Calculated properties

Task: estimate the hybrid DFT (HSE06) result for Cs4PbCl6 in R-3c, rhombohedral.
Answer: theoretical minimum vertical gap between the valence and conduction bands 5.19 eV, theoretical Eg (with SOC) 4.47 eV and theoretical lowest direct energy gap with spin–orbit effects 4.47 eV
Experimentally, it has an optical gap of 4.37 eV (optical absorption) and an optical gap of 4.32 eV (polycrystal, optical absorption).

Q: What does hybrid DFT (HSE06) give for potassium hexafluoroplatinate(V) in R-3m, rhombohedral?
A: The theoretical minimum vertical gap between the valence and conduction bands is 1.35 eV.